{"formula": "Sn2InCo4Sb", "sg": "I4/mmm", "xc": "LDA", "remark": "without LO-TO splitting", "highest zone-center phonon frequency [cm-1]": 245}
{"formula": "Sn4Ag3LiBa2", "sg": "P-4m2", "xc": "PBEsol", "density of states within about 0.2 eV of the Fermi level [states/eV per atom]": 0.543}
{"formula": "SnGe5Se3TeS2", "sg": "Cm", "xc": "HSE06", "computed smallest direct gap [eV]": 0.259}
{"formula": "InAl3P4", "sg": "Amm2", "case": "+2% biaxial strain in the (100) plane", "xc": "GW (G0W0 from LDA)", "computed smallest direct gap [eV]": 2.043}
{"formula": "Cu2ZnSnS4", "sg": "I-4", "xc": "PBEsol", "volume [Å³/atom]": 19.4, "expt.": "volume = 20.02 Å³/atom (293 K, diffraction)"}
{"formula": "CuTa", "sg": "R-3m", "xc": "r²SCAN", "volume [Å³/atom]": 15.4}
{"formula": "RhCsS2", "sg": "R-3m", "xc": "PBEsol", "remark": "without LO-TO splitting", "highest zone-center phonon frequency [cm-1]": 318}
{"formula": "CuNiCo4", "sg": "P-6", "xc": "EAM (force field)", "remark": "without LO-TO splitting", "highest zone-center phonon frequency [cm-1]": 311}
{"formula": "ordered Mg0.2Hg0.8S", "sg": "P3m1", "case": "under uniaxial strain of -3% in the [1-100] direction", "xc": "ωB97X", "computed band gap [eV]": 5.17}
{"formula": "Al5Co2Ru3", "sg": "R-3m", "xc": "r²SCAN", "volume [Å³/atom]": 12.5}
{"formula": "Ag2ScSbS4", "sg": "P2/m", "xc": "HSE06", "onset of strong absorption (10 per μm) [eV]": 2.119, "reflectance at 589 nm [%]": 39.33, "refractive index at 589 nm": 4.321, "extinction coefficient at 589 nm": 0.419, "refractive index at 193 nm": 1.646, "extinction coefficient at 193 nm": 1.984}
{"formula": "ordered Cs0.5Rb0.5Ag3Te2", "sg": "C2/m", "case": "ε = +1.6% along [001], all other strain components zero", "xc": "PBEsol", "energy relative to the unstrained cell [meV/atom]": 0.812, "uniaxial stress, positive in tension [GPa]": 0.441}